Computed values

- Cd4Se3S (P-43m): PBE a 6.134 Å, ρ 5.171 g/cc, mean nearest-neighbour distance 2.624 Å, S–neighbour distance averaged over the 4 closest atoms 2.592 Å
- HfTiSe2Te2 (P3m1), P atom occupying a Te lattice site (next to 3 Ti), 1 in 8: PBE+D3(BJ) a 3.662 Å, unit-cell edge length c 12.42 Å, doped-site bond distance d_avg, averaged over the 3 nearest neighbours 2.434 Å, volume change per atom -2.219 %
- Ge2Si7C3 (Cm), In atom occupying a Ge lattice site (4-fold site), 1 in 6: r2SCAN a 13.00 Å, cell parameter along the b axis 3.441 Å, unit-cell edge length c 8.691 Å, doped-site bond distance d_avg, averaged over the 4 nearest neighbours 2.479 Å, volume change per atom 1.054 %
- NaFeO2 (P41212): PBEsol a 5.557 Å, unit-cell edge length c 7.079 Å [observed: a = 5.621, c = 7.365 Å (γ, 1273 K, neutron powder diffraction)]
- AlGaN2 (P-4m2): r2SCAN a 3.138 Å, unit-cell edge length c 8.851 Å, ρ 4.753 g/cc, mean nearest-neighbour distance 1.912 Å, minimum interatomic distance 1.893 Å
- Ba2HfZrO6 (P4/mmm): r2SCAN a 4.185 Å, unit-cell edge length c 8.371 Å, ρ 7.254 g/cc, mean nearest-neighbour distance 2.259 Å, Hf–neighbour distance averaged over the 6 closest atoms 2.086 Å
- Sc2O3 (R-3c): PBE a 5.361 Å, unit-cell edge length c 14.33 Å, ρ 3.853 g/cc, mean nearest-neighbour distance 2.074 Å, Sc–neighbour distance averaged over the 6 closest atoms 2.143 Å [observed: Sc2O3 (Ia-3): density 3.86 g/cm³ (calculated theoretical (pore-free) density)]
- GeSiO4 (P2): r2SCAN a 5.529 Å, cell parameter along the b axis 4.951 Å, unit-cell edge length c 8.592 Å, ρ 3.489 g/cc, mean nearest-neighbour distance 1.651 Å, β (conventional cell) 90.07 degrees
- SnGeBi4Se8, free-standing 2D crystal: PBEsol a 4.077 Å, cell parameter along the b axis 7.065 Å, mean nearest-neighbour distance 2.815 Å, thickness between the outermost atoms 10.59 Å, Bi–neighbour distance averaged over the 6 closest atoms 2.948 Å
- Sc2GaAl3N6 (Cm): PBEsol a 11.66 Å, cell parameter along the b axis 3.253 Å, unit-cell edge length c 7.643 Å
- O3-type NaCrS2 (R-3m): PBEsol a 3.539 Å, unit-cell edge length c 19.25 Å [observed: a = 3.556, c = 19.365 Å (4 K, diffraction)]
- SnGe5 (C2/m), As substituting for Sn, 16.7% As: PBEsol a 13.64 Å, cell parameter along the b axis 4.109 Å, unit-cell edge length c 11.65 Å, doped-site bond distance d_avg, averaged over the 4 nearest neighbours 2.520 Å, volume change per atom -0.579 %